Calculated properties

formula  symmetry  functional  V/N [Å3/atom]  measured
Pu2Ir3Si  R-3m  r²SCAN  17.4  -
GdNi(SO4)(OH)3  Pnma  r2SCAN+U  10.2  volume 10.25 Å³/atom (223 K, diffraction)
Pr2NiZrO6  P21/c  r2SCAN+U  13.0  -
Rh14IrPt  Amm2  r²SCAN  13.9  -
LiSrPdF6  C2  r²SCAN  14.1  -
HfCoRu2B  P4/mmm  r²SCAN  13.0  -
La2CoGe  P21/m  r²SCAN  25.9  -
CaNi2As2  P4/nmm  r²SCAN  16.2  -
CuC10N2H8Br4  P-1  r2SCAN+rVV10  13.5  volume 13.83 Å³/atom (85 K, diffraction)
MnB2  Pmmn  r²SCAN  7.8  MnB2 (P6/mmm): volume 7.92 Å³/atom (diffraction)
CrPO4·H2O  C2/c  r2SCAN+U  9.2  -
Nb2Au  P4/nmm  r²SCAN  17.8  -